Calculated properties

1. triclinic I7LiZn (No. 1): DFT-HSE06 calculated least direct gap 2.11 eV
2. tetragonal BaHN (No. 107): DFT-PBEsol density 5.02 g/cm³
3. UFe3B2 (P6/mmm): DFT-PBE volume 11 Å³/atom; vs expt.: volume = 11.04 Å³/atom (diffraction)
4. Ba2PtZnP2 (P-6m2): DFT-r2SCAN calculated band gap 0.0 eV
5. trigonal Al2LaSi2 (No. 164): DFT-r2SCAN volume 22 Å³/atom
6. orthorhombic Br6CdHg2 (No. 21): DFT-HSE06 calculated band gap 2.8 eV
7. BaSeO3 (R3m): DFT-r2SCAN net moment 0.0 μB/atom
8. rhombohedral Be3IrV2 (No. 166): DFT-r2SCAN resistivity at 300 K of a square wire 8 nm wide in r2SCAN 30.9 μΩ cm
9. trigonal CaS2Tl2 (No. 164): r2SCAN+rVV10 density 6.23 g/cm³, cohesive energy 3.85 eV/atom
10. rock-salt HfN (Fm-3m): DFT-PBEsol coherence length without defects 122 nm, product of λ and the phonons' mean square energy 1095 meV², spread of the superconducting gap over the Fermi surface 44 %, London penetration depth without defects 28 nm, logarithmic mean energy of the phonons that couple 25.7 meV
11. monoclinic AcBa2IN2 (No. 7), non-spin-polarized: r2SCAN+rVV10 volume 27 Å³/atom
12. MgPtIr2O6 (Cmmm): DFT-r2SCAN energy of formation -1.2 eV/atom
13. Ba4InSn3 (Pmm2): DFT-r2SCAN phonon-limited resistivity at 300 K along the best direction in r2SCAN 58.10 μΩ cm
14. monoclinic AgS2Sc (No. 5): DFT-r2SCAN volume 20 Å³/atom
15. orthorhombic Mn2S4Sn (No. 65): r2SCAN+rVV10 energy of formation -0.9 eV/atom
16. rhombohedral AsGe (No. 160): DFT-HSE06 calculated least direct gap 0.91 eV; vs expt.: AsGe (monoclinic layered, C2/m): band gap = 0.8 eV (single crystal, 77 K, scanning tunnelling spectroscopy)